[r²SCAN] Pd2ZnAl (P4/mmm): atomic volume = 14.1 Å³/atom
[HISS] MnHg3Se4 (P-42m): atomic volume = 28.1 Å³/atom
[SCAN+rVV10] YZn2 (P-62m): atomic volume = 19.2 Å³/atom
[PET-MAD-S 1.6 (machine-learned potential)] KNaSe6At2 (R3): atomic volume = 40.0 Å³/atom
[HSE06] Sc6CoNi3Zn2 (I4mm): atomic volume = 16.6 Å³/atom
[LAK] TaRuIrCu (Pmmm): atomic volume = 14.7 Å³/atom
[r²SCAN] SbInS3 (R3c): atomic volume = 25.4 Å³/atom
[optB88-vdW] SiCl3 (R-3): atomic volume = 27.8 Å³/atom
[Stillinger-Weber (force field)] Cd3ZnS3Te (Pm), -0.5% biaxial strain in the (010) plane: atomic volume = 25.5 Å³/atom
[r²SCAN] Hf6W3Pd2Au (Cmmm): atomic volume = 18.4 Å³/atom
[LDA] As2S2Se (R3m): atomic volume = 20.0 Å³/atom
[GGA-PBEsol] Al3N2P (P31m): atomic volume = 13.3 Å³/atom
[r²SCAN] PbCdSn2Se4 (P2/m), +0.8% biaxial strain in the (001) plane: atomic volume = 27.0 Å³/atom
[PET-OMat-S (machine-learned potential)] CaIrMnSi2 (I-4m2): atomic volume = 16.6 Å³/atom
[r²SCAN] Ca2VO3 (Immm), -0.8% uniaxial strain along [010]: atomic volume = 12.2 Å³/atom
[GGA-PBEsol] Na2Hf2O5 (C2/m), +1.5% uniaxial strain along [100]: atomic volume = 16.7 Å³/atom
[GGA-PBEsol] HfSnSe2Te2 (C2/m): atomic volume = 28.0 Å³/atom
[LDA] Te2Se (R3m), at 1 GPa: atomic volume = 28.0 Å³/atom
[r²SCAN] inverse Heusler Mn2CoSi (remark: doubtful): atomic volume = 11.2 Å³/atom
[HSE06] rutile VO2 (P4_2/mnm), +2% uniaxial strain along [110]: atomic volume = 9.9 Å³/atom; vs expt.: unstrained VO2 (P42/mnm): volume 9.77 Å³/atom (diffraction)
[r²SCAN] Ga3Al2Bi2Sb3 (C2): atomic volume = 30.2 Å³/atom
[GGA-PBEsol] LaAgCdP2 (P3m1): atomic volume = 21.6 Å³/atom
[r²SCAN] ZrTi3N2 (Imma): atomic volume = 13.3 Å³/atom
[GGA-PBEsol] CdZnS2 (P3m1): atomic volume = 21.9 Å³/atom